[SevenNet-0 (machine-learned potential)] Pb2TiSnO6 (space group I4/m), +1% biaxial strain in the (110) plane: ΔE vs. the undeformed cell = 2.354 meV/atom, direction-averaged in-plane stress σip (positive for tension) = 2.826 GPa
[LDA] ordered Mg0.5Zn0.5F2 (space group #65), under biaxial strain of -1.5% in the (001) plane (remark: doubtful): direction-averaged in-plane stress σip (positive for tension) = -3.008 GPa
[GGA-PBE] LaBiTi2O6 (space group #156), external pressure of 2.5 GPa: crystal density = 6.552 g/cm³, avg. NN distance rNN = 2.097 Å, average Ti-site bond length (4 nearest neighbors) = 1.961 Å
[AM05+SOC] inverse perovskite Sc3AlC: theoretical energy gap = 0.0 eV
[GGA-PBE] ZrSi4GeN8 (space group I-4), -0.8% biaxial strain in the (001) plane: average electron effective mass = 0.47 m0
[r²SCAN] NaLaHfZrO6 (space group #216) (remark: doubtful): directionally averaged hole effective mass (harmonic mean) = 1.460 m0
[GGA-PBEsol] rutile tin(IV) oxide (space group #136), -1.5% strain applied along the [001] axis (remark: without LO-TO splitting): maximum zone-center phonon frequency (no LO-TO splitting) = 736 cm^-1 [expt.: unstrained SnO2 (rutile, P42/mnm): highest zone-centre phonon 782 cm⁻¹ (single crystal, B2g)]
[GGA-PBE] Co2NiSi6 (space group #164), -1.2% strain applied along the [0001] axis: mean lateral strain ε_lat = 0.313 %
[PET-OMAD-S+D3(BJ) (machine-learned potential)] Hf2Si3C5 (space group #156), under biaxial strain of +1% in the (11-20) plane: volume per atom = 12 Å³/atom
[GLLB-SC] AgGaSeTe (space group Cc), +2.4% biaxial strain in the (001) plane, other dimensions held: average electron effective mass = 0.06 m0
[GGA-PBEsol] Sc2O3 (space group P6/mmm), on the lattice of Y2O3: lowest optical phonon frequency at Γ (imaginary shown as negative) = -194.6 cm^-1, average electronic part of the relative permittivity = 4.229, zero-frequency electronic refractive index (directional average) = 2.057 [expt.: unstrained Sc2O3 (Ia-3): electronic permittivity 4 (square of refractive index), refractive index 1.9943 (single crystal, at 589.3 nm, small-prism refractometry)]
[HSEsol] KHfPBr2 (space group #187): theoretical lowest direct band-gap energy E_dir = 1.687 eV
[HSE06+D3(BJ)] ordered Cd0.5Zn0.5O (space group #1), ordering with Cm symmetry, 58% of pairs unlike: theoretical energy gap = 1.5 eV
[GGA-PBEsol] Sc2CO (space group #187): theoretical energy gap = 0.0 eV
[GGA-PBE] WCo2Al (space group #123): K0 = 228 GPa
[GW (G₀W₀@PBE)] wurtzite AlAs (space group P63mc): theoretical lowest direct band-gap energy E_dir = 2.337 eV [expt.: AlAs (zincblende, F-43m): smallest direct gap 3.14 eV (300 K, transmission)]
[LDA] PbSn3O4 (space group #8), external pressure of 2 GPa: theoretical energy gap = 1.2 eV
[PET-OMat-S (machine-learned potential)] ScGaO3 (space group #194), under biaxial strain of -1.2% in the (11-20) plane: ΔE vs. the undeformed cell = 2.806 meV/atom, direction-averaged in-plane stress σip (positive for tension) = -3.257 GPa
[r²SCAN+D3(BJ)] ordered In0.25Ga0.75S (space group #156), constrained to the InGa3Se4 lattice (remark: without LO-TO splitting): maximum zone-center phonon frequency (no LO-TO splitting) = 321 cm^-1
[GGA-PBE] B2 TaRu (space group Pm-3m): near-Fermi-level density of states (DOS, window half-width ≈ 0.2 eV) = 1.553 states/eV per atom
[GGA-PBE] Hg2AgF3 (space group #164): volume per atom = 16 Å³/atom
[GGA-PBEsol] BaFBr (space group P4/nmm), on the lattice of SrFBr: lowest optical phonon frequency at Γ (imaginary shown as negative) = 79.00 cm^-1, average electronic part of the relative permittivity = 3.664, zero-frequency electronic refractive index (directional average) = 1.914, optical birefringence (extraordinary minus ordinary) = -0.037
[r²SCAN] Ca2ZnN2 (space group I4/mmm), +2.4% uniaxial strain along [110]: total (electronic + ionic) dielectric constant = 15
[r²SCAN] Sr3HfSn2O9 (space group #123), constrained to the Sr3HfTi2O9 lattice: directionally averaged hole effective mass (harmonic mean) = 1.351 m0
[r²SCAN] NbO (space group Pm-3m): near-Fermi-level density of states (DOS, window half-width ≈ 0.2 eV) = 0.334 states/eV per atom
[PET-MAD-S 1.6 (machine-learned potential)] PdAg3Cu2Sn2 (space group #6): lowest optical phonon frequency at Γ (imaginary shown as negative) = 64.54 cm^-1
[GGA-PBE] ordered In0.2Ga0.8As (space group #160), -0.8% strain applied along the [1-100] axis: volume per atom = 25 Å³/atom
[SCAN] strontium hafnium oxide (SrHfO3) (space group #127) (remark: doubtful: it includes the strain energy of another functional's geometry): enthalpy of formation = -3.7 eV atom⁻¹ [expt.: SrHfO3 (monoclinic): formation enthalpy -1783.6 kJ/mol, or -3.6972 eV/atom (298 K)]
[GGA-PBE] Ga2AlAs3 (space group #156): G_VRH = 40.39 GPa, aggregate Young's modulus Y (VRH) = 99.89 GPa, VRH Poisson's ratio = 0.236, Vickers hardness HV from an empirical formula = 6.099 GPa, longitudinal sound velocity vl (polycrystalline) = 5.061 km s⁻¹
[GGA-PBEsol] YLuSi2O7 (space group #5) (remark: without LO-TO splitting): maximum zone-center phonon frequency (no LO-TO splitting) = 1073 cm^-1
[GGA-PBEsol] Ga5InP6 (space group #156): crystal density = 4.290 g/cm³, avg. NN distance rNN = 2.364 Å, lattice parameter along the a axis = 3.894 Å, lattice constant c = 19.14 Å, average In-site bond length (4 nearest neighbors) = 2.483 Å
[GGA-PBEsol] AlVC2 (space group #156), +1% strain applied along the [0001] axis: lattice parameter along the a axis = 3.339 Å, lattice constant c = 13.05 Å, crystal density = 4.031 g/cm³, avg. NN distance rNN = 1.962 Å, distance from carbon to the closest atom in its first coordination shell = 1.900 Å, largest C–ligand distance in the first coordination shell = 2.185 Å